Calculated properties

Within PET-MAD-S 1.6 (machine-learned potential), hexagonal NaMgP (P63mc) (remark: without LO-TO splitting) is found to have a highest-frequency Γ mode without LO–TO splitting of 366 cm⁻¹.

Within rigid-ion Morse (force field), kyanite (Al2SiO5) (P-1) (at 1.5 GPa) is found to have a V/N of 9.0 A^3/atom. Experiment gives Al2SiO5 (P-1) at ambient pressure a volume of 9.13 Å³/atom (diffraction).

Within r²SCAN, orthorhombic Ca2BiNbO6 (Amm2) (in the Sr2BiNbO6 lattice) is found to have an electron effective mass of 1.15 m0.

Within LDA, rhombohedral Sb3As (R-3m) ((0001) in-plane biaxial strain of +1.5%) is found to have a V/N of 28.0 A^3/atom.

CsCl-type CsH (Pm-3m) (under +2.25% shear between [110] and [001]) was studied in PBE+D3(BJ), where its direction-averaged optical dielectric constant equals 3.557.

Within PET-MAD-S 1.6 (machine-learned potential), hexagonal Hf5ZrN6 (P-6m2) ((0001) in-plane biaxial strain of -2%) is found to have a V/N of 11.2 A^3/atom.

hexagonal Y4P2Se3 (P-6m2) was studied in MACE-MPA-0 (machine-learned potential), where its G_VRH equals 15.54 GPa, its isotropic Young's modulus in the Voigt–Reuss–Hill (VRH) scheme equals 42.60 GPa, its elastic tensor component C11 equals 85.01 GPa, its elastic tensor component C12 equals 56.05 GPa, its elastic tensor component C13 equals 28.07 GPa and its elastic tensor component C33 equals 102.0 GPa.

orthorhombic ordered Co2Hf0.5Zr0.5Si2 (Cmmm) was studied in PET-OMat-S (machine-learned potential), where its lowest ω_opt(Γ) (< 0 if imaginary) equals 97.80 cm⁻¹.

Within GGA-PBE, a free-standing 2D crystal of Sb2OTe2 (both in-plane lattice constants changed by +0.75%) is found to have an electron effective mass of 0.83 m0.

monoclinic In3SbS2Se4 (Cm) was studied in PBE+D3(BJ), where its E_form equals -0.48 eV/atom.

alpha-quartz SiO2 (P3121) was studied in MACE-MPA-0 (machine-learned potential), where its V/N equals 13.4 A^3/atom. As measured, it has a volume of 12.58 Å³/atom (298 K, diffraction).

Within GGA-PBE, a free-standing 2D crystal of WSeTe is found to have a theoretical Eg of 1.41 eV.

Within PET-OMAD-S (machine-learned potential), rhombohedral W2CAl (R-3m) is found to have an E_form of 0.01 eV/atom.

Within HSE06@PBE, rhombohedral ordered CdS0.5Se0.5 (R3m) ((0001) in-plane biaxial strain of +1.5%) is found to have a theoretical Eg of 1.52 eV.

trigonal Co3Cu4Pt (P3m1) ((0001) in-plane biaxial strain of +2.4%) was studied in WC, where its net magnetization equals 0.62 μ_B/atom.

monoclinic Sb4N3F3 (C2/m) was studied in r²SCAN (remark: doubtful: it includes the strain energy of another functional's geometry), where its E_form equals -0.63 eV/atom.

Within revPBE, monoclinic Ta2VMn (P2/m) ((001) in-plane biaxial strain of -2%) is found to have a density of states within about 0.2 eV of the Fermi energy of 1.000 states/eV per atom and a mean Fermi velocity ⟨vF⟩ of 3.633 10⁵ m/s.

monoclinic H2CdSiO4 (Pm) was studied in MACE-MPA-0 (machine-learned potential), where its V/N equals 8.6 A^3/atom.

Zr4VN5 (R-3m) was studied in TPSS (remark: doubtful: it includes the strain energy of another functional's geometry), where its E_form equals -1.65 eV/atom.

Within rSCAN, Sc2AlGaO6 (Cm) (+2.4% biaxial strain in the (010) plane) (remark: doubtful) is found to have a hole effective mass mh* harmonically averaged over directions of 3.116 m0.

orthorhombic ordered Zr0.5Ti0.5Si0.5Ge0.5 (Pmmm) was studied in GGA-PBE, where its E_form equals -0.51 eV/atom.

Within r²SCAN, tetragonal Ag3CrO3 (P42/mnm) is found to have a maximum local spin moment of 2.850 μB.

orthorhombic Ga2B3N4As (Imm2) was studied in r²SCAN, where its theoretical minimum direct band gap equals 0.745 eV.

tetragonal LiFeP (P4/nmm) (uniaxial [001] strain of -1.5%) was studied in LDA, where its V/N equals 12.4 A^3/atom.

3R-GaSe was studied in PET-OMAD-S+D3(BJ) (machine-learned potential), where its elastic tensor component C44 equals 14.64 GPa.

WGeSi (I4mm) was studied in GGA-PBE, where its E_form equals -0.10 eV/atom.

Within HSE06, trigonal CaCd2P2 (P-3m1) (at a pressure of 1.5 GPa) is found to have a theoretical Eg of 1.74 eV. Experimentally, CaCd2P2 (P-3m1) at ambient pressure has a band gap of 1.58 eV (powder, photoluminescence).

orthorhombic Zr3NbTi4Si8 (Pmm2) was studied in MACE-MPA-0 (machine-learned potential), where its V/N equals 16.1 A^3/atom.

Within MACE-MPA-0+D3(BJ) (machine-learned potential), Ga8Se7S (Cm) is found to have an E_form of -0.62 eV/atom.

Within GGA-PBEsol, rhombohedral ScAgS2 (R3m) (under +1.5% shear between [0001] and [11-20]) is found to have an average nearest-neighbour interatomic distance of 2.480 Å, a shortest bond length from Sc to its first coordination sphere of 2.525 Å and a largest Sc–ligand distance in the first coordination shell of 2.617 Å.

Within GGA-PBE, hexagonal Pd3Co3GeSi2 (P-6) (NSP calculation) (remark: doubtful) is found to have a density of states within about 0.4 eV of the Fermi energy of 0.937 states/eV per atom.

trigonal CrTiWN3 (P-3m1) was studied in LDA (remark: doubtful: it includes the strain energy of another functional's geometry), where its E_form equals -1.05 eV/atom.